DFT results

HSE06+D3 predicts that GdScO3 in Pnma has a volume per atom of 12.2 Å^3/atom. In the lab, it shows a volume of 12.47 Å³/atom (diffraction). revPBE gives Co3O4 in Fd-3m a volume per atom of 9.7 Å^3/atom. Experimentally, Co3O4 (Fd-3m) has a volume of 9.43 Å³/atom (301 K, diffraction). BLYP gives IrSe2 in Pnma a volume per atom of 21.6 Å^3/atom. In experiments on it, the volume is 19.35 Å³/atom (diffraction). PBE predicts that AlCaN3Si in Cc has a volume per atom of 11.9 Å^3/atom.